Simulation summary

[r²SCAN] Mg-Rh-Zn compound MgRh2Zn in Fm-3m: interband ε2 (0.5 eV) = 31, interband ε2 (0.75 eV) = 20, interband ε2 (1 eV) = 13, interband ε2 (1.25 eV) = 14, interband ε2 (1.5 eV) = 8.6, interband ε2 (2 eV) = 8.8
[r²SCAN+U] cerium scandium chloride (CeScCl5) in P2_1/m: effective density of valence states at 300 K = 5.7e+20 per cm³, distance to the next valence band of its spin = 0.00 eV
[r²SCAN+rVV10] rubidium palladium tin bromide (Rb2PdSnBr6) in Fm-3m: magnetic moment = 0.00 μB per atom
[r²SCAN] scandium titanium phosphide (ScTiP2) in R-3m: colour CIELAB (L*) = 71, colour CIELAB (a*) = 2, colour CIELAB (b*) = 0.00, colour CIELAB (C*) = 2
[r²SCAN] cerium cobalt germanide (CeCoGe) in P4/nmm: site moments (Ce) = -0.84 μB, site moments (Co) = 1.26 μB; vs lab value: ordered moment = 0.38 μB (for Ce, 1.5 K, neutron powder diffraction)
[r²SCAN] Cu2MnSn3S8 in R-3m: formation energy = -0.57 eV per atom
[r²SCAN] ZrTiCSb in P-6m2: colour CIELAB (L*) = 78, colour CIELAB (a*) = 1, colour CIELAB (b*) = 13, colour CIELAB (C*) = 13
[r²SCAN] Y-Cu-Al compound Y4CuAl12 in Im-3m: electrons per atom (filled shells, Y 4d) = 2.6, band centre from the Fermi level (filled shells, Y 4d) = -2.56 eV, electrons per atom (filled shells, Cu 3d) = 9.7, band centre from the Fermi level (filled shells, Cu 3d) = -4.33 eV, electrons per atom (filled shells, Al 3p) = 2.1, band centre from the Fermi level (filled shells, Al 3p) = -3.45 eV